DFT results

double perovskite Ba₂CaIrO₆, pH: 14
functional: a Pourbaix diagram (r2SCAN, with tabulated energies of ions and oxides)
driving force to decompose in water at pH 14 and 1.5 V: 0.04 eV per atom
share of its atoms other than O and H that dissolve or leave as gas at pH 14 and 1.5 V: 100 %
volume of the solids with oxygen that it turns into at pH 14 and 1.5 V, over its own: 0.0